| compound | space group | case | functional | remark | result | experiment |
|---|---|---|---|---|---|---|
| Mn₃ZnF₈ | P2/m, No. 10 | - | SevenNet-0 (machine-learned potential) | - | θD^el 366.8 K | - |
| 1T-SnSe₂ | - | - | rVV10 | - | volume 27.0 Å3/atom | volume 25.64 Å³/atom (diffraction) |
| ordered Sn₀.₅Ge₀.₅O | P4/nmm, No. 129 | point defect F(O) (next to 4 Ge), 1 in 16 | r²SCAN | doubtful: it includes the strain energy of another functional's geometry | ΔE_sub 0.60 eV | - |
| Ru2PSb | Pmn21 | (100) surface, 4.7 Å film | PBEsol | - | E_vac − EF 4.72 eV | - |